NbTaMo2 (Fm-3m) by LAK → volume 17 Å³ per atom
zinc blende ZnO, -2% biaxial strain parallel to (111) by PET-MAD-S 1.6+D3(BJ) (machine-learned potential) → volume 11 Å³ per atom [experiment: unstrained ZnO (P63mc): volume 11.90 Å³/atom (293 K, diffraction)]
TaNb (Pm-3m) by DFT (PBE) → volume 18 Å³ per atom
InGaNAs (R3m) by DFT-LDA → volume 18 Å³ per atom